With MS2, we obtain for Cd₂GeO₆Sn (space group R3) a calculated widest gap near the Fermi level of 0.810 eV and a calculated gap between filled and empty levels of 0.810 eV.
Calculations on Nb substituting for Ge (site 1 of 2) in Ge3Si3N8 (space group C2) (1 in 6) with DFT (PBE) yield a net spin moment of the cell of 0.999 μB and a largest spin moment on one atom of 0.644 μB.
Calculations on the (010) face of ordered W₀.₅Mo₀.₅Si₂ (space group Cmmm) (15.6 Å thin film) with DFT (PBEsol) yield a surface energy of 2.73 J/m².
Calculations on the (112̄0) face of Al₂NP (space group P3m1) (8.7 Å thin film) with SCAN (remark: doubtful: it includes the strain energy of another functional's geometry) yield a surface energy of 0.42 J/m².
Calculations on the (001) face of AlN₃Sc₂ (space group Immm) (18.5 Å thin film) with DFT (PBE) yield a mean distance to the nearest neighbour of 2.109 Å, a distance between the film's outermost nuclei of 16.71 Å and a shortest distance between two atoms of 1.975 Å.
Calculations on ordered Sn₀.₅Ge₀.₅Se (space group Pmc2₁) with rVV10 yield a calculated smallest direct gap of 0.892 eV.
Calculations on Ga₆TaY (space group I4mm) with PET-MAD-S 1.6 (machine-learned potential) (remark: doubtful: it relaxed to a cell whose proportions differ from the given one's by over 8%; without LO-TO splitting) yield a top optical phonon of 215 cm⁻¹.
Calculations on the (112̄0) face of N₂TaW (space group P3m1) (9.2 Å thin film) with DFT-LDA yield a density of states within about 0.2 eV of the Fermi level of 0.453 states/eV per atom.
Calculations on Al₅As₆Ga₃Sb₂ (space group Cm) with DFT (PBE) yield a volume of 25.1 Å³ per atom.
With DFT (PBE), we obtain for WC-type niobium mononitride a calculated band gap of 0.00 eV. In the lab, NbN (phase not stated) shows a band gap of 0 eV (a metal, no gap).
With r2SCAN meta-GGA, we obtain for MoN₆Ti₅ (space group C2/m) a shortest distance between two atoms of 2.076 Å.
With DFT-LDA, we obtain for the (010) surface of HfTa3 (space group Cmmm) (11.8 Å film) a work function of 4.53 eV.
Calculations on HfO₈Ti₂Zr (space group P1) with DFT (PBE) yield a highest zone-centre vibration of the computed cell of 745.4 cm⁻¹ and an energy of mixing from HfTiO4 and ZrTiO4 in the P21 structure of 0.324 meV/atom.
Calculations on Al₂Sn₂TiW (space group Cc) with PET-OMAD-S (machine-learned potential) yield a volume of 19.5 Å³ per atom.
With DFT (PBEsol), we obtain for ε-titanium(II) oxide a lattice constant a of 4.956 Å, a lattice constant c of 2.838 Å, a density of 5.269 g/cm³, a mean distance to the nearest neighbour of 1.998 Å and a shortest distance between two atoms of 1.957 Å. In the lab, TiO (P-62m) shows a = 4.994, c = 2.877 Å (single crystal, X-ray diffraction). In the lab, TiO (phase not stated) shows a density of 4.93 g/cm³.
With optB88-vdW, we obtain for the Ta_Mo defect in MoNbS₄ (space group P6̄m2) (1/4 substitution) (remark: doubtful) a density of states within about 0.4 eV of the Fermi level of 0.481 states/eV per atom.
With DFT (PBEsol), we obtain for a neutral Cu vacancy in Cu2O (space group Pn-3m) (24-atom cell) (remark: doubtful) a mean outward shift of the defect site's first shell of neighbours of -0.164 Å.
Calculations on Co₃RuSi₈ (space group Cmmm) with DFT (PBEsol) yield a volume of 13.1 Å³ per atom.
Calculations on the neutral Al_P defect (next to 1 Al and 3 Ga) in ordered Ga₀.₅Al₀.₅P (space group R3m) (calculated in a cell of 28 atoms) with rSCAN yield a net spin moment of the cell of 1.97 μB and a largest spin moment on one atom of 0.180 μB.
Calculations on the (0001) face of layered hexagonal aluminium nitride (10.5 Å thin film) with DFT (PBE) yield an ionization potential of 5.34 eV. Experiment gives AlN (P63mc) an ionisation energy of 9.5 eV (air-exposed epitaxial film, unchanged after sputter and anneal, synchrotron ARUPS).
With DFT (PBEsol), we obtain for the (112̄0) face of titanium monophosphide (TiP) (space group P6₃/mmc) (3.5 Å thin film) a surface energy of 1.50 J/m².
With SevenNet-0 (machine-learned potential), we obtain for the Al_Ge defect in Ge₂MoSi₂W (space group Cmmm) (1/12 substitution) a substitution energy of -0.60 eV.
With DFT (PBE), we obtain for the (101̄0) face of hexagonal diamond elemental silicon (space group P6₃/mmc) (H-terminated 13.3 Å slab) a surface energy relative to the bulk and H2 molecules of 0.112 J/m².
With r²SCAN+D3(BJ), we obtain for ordered Mo₀.₇₅W₀.₂₅S₃ (space group P4) a volume of 23.6 Å³ per atom.